Calculated properties

At the DFT-PBEsol level, Ca3Co2O6 [R-3c] shows a net spin moment of 0.36 μB/atom. Measurements on it find a saturation moment per atom of 0.4364 μB (Ca3Co2O6-type chain structure, magnetization). At the DFT-r2SCAN level, CaZrO3 [P4/mbm] shows a lowest photon energy hν with α ≥ 10 μm⁻¹ of 4.762 eV, a reflectivity at 589 nm of 12.82 %, a 589 nm refractive index of 2.115, an extinction coefficient at 589 nm of 0.000, a 193 nm refractive index of 2.687 and an extinction coefficient at 193 nm of 1.063. Experiment gives CaZrO3 (orthorhombic perovskite, Pnma) a refractive index of 2.05 (at 589 nm, least principal value). At the MS1 level, C18H4I4N4S4 [P-1] (at 2 GPa) shows a theoretical minimum direct band gap of 1.587 eV. According to DFT-PBEsol, Al5P2BiSb2 [R3m] has a formation energy from the elements of -0.16 eV atom⁻¹. According to EAM (force field), Co2NiAg [P21/m] has a min. optical phonon freq. at Γ (imag. as negative) of 53.43 cm⁻¹. According to MACE-MPA-0 (machine-learned potential), KPbCoH6 [Cm] has a min. optical phonon freq. at Γ (imag. as negative) of -88.55 cm⁻¹. According to DFT-PBEsol, Sc4BiSe3 [I4/mmm] (remark: without LO-TO splitting) has a top zone-centre optical mode of 284 cm⁻¹. At the DFT-r2SCAN level, aluminium oxide [Pbca] shows a total (electronic + ionic) dielectric constant of 10.8. In the lab, Al2O3 (alumina) shows a static permittivity of 9.4 (polycrystal). At the TASK level, a sheet of Ge2Bi2Se5 shows an electron effective mass of 0.14 m0. At the OFR2 level, Ag2CuSn [P4/mmm] shows a formation energy from the elements of 0.08 eV atom⁻¹. At the DFT-PBEsol level, Hf7P3 [P63mc] shows a mean atomic volume of 18.1 A^3/atom. At the OFR2 level, Ti3Mo3CN5 [P3m1] (remark: doubtful: it includes the strain energy of another functional's geometry) shows a formation energy from the elements of -1.06 eV atom⁻¹. At the GW (G0W0 from r²SCAN) level, C10H6Cl2N2S2 [P-1] (at 4 GPa) shows a theoretical bandgap energy of 3.71 eV. According to DFT-r2SCAN, TaGeNi12Ga2 [I4/mmm] has a density of states within about 0.4 eV of the Fermi energy of 0.727 states/eV per atom. According to DFT-HSE06, LuWO4 [Cmmm] (in the ScWO4 lattice) has a density of states within about 0.2 eV of the Fermi energy of 0.086 states/eV per atom. At the DFT-HSE06 level, Ni3Au6Sn2Bi [P3m1] shows a formation energy from the elements of 0.05 eV atom⁻¹. According to HISS, Fe3C2 [Cmcm] (remark: doubtful: the cell isn't fully relaxed) has a net spin moment of 1.59 μB/atom. According to DFT-r2SCAN, Pt2NiCuAl6 [Amm2] has a mean atomic volume of 13.9 A^3/atom. According to PBEsol+DMFT, La2Fe17 [R-3m] has a largest long-lived d-shell local moment in the paramagnetic state of 1.412 μB, a highest instantaneous on-site magnetic moment of the d electrons of 2.212 μB and a m*/m_band of 2.866. At the WC level, Li2Ba2SbBi [P-6m2] shows an electron effective mass of 0.32 m0. According to CAM-B3LYP, Au2HgGeS4 [Pmn21] has a theoretical minimum direct band gap of 4.535 eV. According to DFT-r2SCAN, Ru3Al2Si [Cmmm] (+4.5% biaxial strain in the (100) plane) has a mean atomic volume of 13.6 A^3/atom. According to DFT-HSE06, Ca2Pt6Si [C2/m] has a density of states within about 0.2 eV of the Fermi energy of 0.263 states/eV per atom. At the MACE-MPA-0 (machine-learned potential) level, BaAl4Se7 [C2/c] shows a min. optical phonon freq. at Γ (imag. as negative) of 21.09 cm⁻¹.